{"compound": "CuF2", "space_group": "Cmce", "lab value": "CuF2 (P21/c): ordered moment = 0.75 μB (for Cu, at 1.9 K, by neutron diffraction, on a powder)", "method": "r2SCAN+rVV10", "largest local magnetic moment (spin contribution) [μ_B]": 0.790}
{"compound": "K2MnCl4Br2", "space_group": "I4/mmm", "system": "-1.2% biaxial strain in the (001) plane", "method": "EV93", "largest local magnetic moment (spin contribution) [μ_B]": 3.014}
{"compound": "NiPdF6", "space_group": "R-3", "method": "PBE0", "largest local magnetic moment (spin contribution) [μ_B]": 1.792}
{"compound": "NiZn5O6", "space_group": "C2/m", "method": "DFT (r2SCAN)", "largest local magnetic moment (spin contribution) [μ_B]": 1.659}
{"compound": "Cs2NaMoF6", "space_group": "Fm-3m", "method": "Hartree-Fock", "largest local magnetic moment (spin contribution) [μ_B]": 2.155}
{"compound": "HfVI6", "space_group": "C2/m", "method": "r2SCAN+D3(BJ)", "largest local magnetic moment (spin contribution) [μ_B]": 2.635}
{"compound": "NiC2N2Se2", "space_group": "C2/m", "method": "hybrid DFT (HSE06)", "largest local magnetic moment (spin contribution) [μ_B]": 1.530}
{"compound": "Zn3MnTe4", "space_group": "P-42m", "method": "DFT (r2SCAN)", "largest local magnetic moment (spin contribution) [μ_B]": 4.477}
{"compound": "Bi2Mn2Ba", "space_group": "I4/mmm", "system": "under 1 GPa", "lab value": "Bi2Mn2Ba (ThCr2Si2-type, I4/mmm) at ambient pressure: ordered moment = 3.83 μB (single crystal, for Mn, 4 K, single-crystal neutron diffraction)", "method": "DFT (r2SCAN)", "largest local magnetic moment (spin contribution) [μ_B]": 4.352}
{"compound": "SnMnLi2Se4", "space_group": "I-4", "system": "(001) in-plane biaxial strain of -3%", "method": "BLYP", "largest local magnetic moment (spin contribution) [μ_B]": 4.186}
{"compound": "WMoOF8", "space_group": "Cm", "method": "PBEsol+SOC", "largest local magnetic moment (spin contribution) [μ_B]": 1.311, "magnitude of the largest atomic orbital magnetic moment [μ_B]": 0.118}
{"compound": "TiO3", "space_group": "P6322", "system": "at the lattice parameters of IrO3", "method": "DFT (r2SCAN)", "remark": "doubtful", "largest local magnetic moment (spin contribution) [μ_B]": 0.691}